Calculated properties

At the DFT (r2SCAN) level, Mn<sub>4</sub>O<sub>5</sub> (No. 11) shows an atomic volume of 11 Å³ per atom. At the DFT (r2SCAN) level, USn3 (Pm-3m) shows an atomic volume of 26 Å³ per atom. In experiments on it, the volume is 24.38 Å³/atom (diffraction).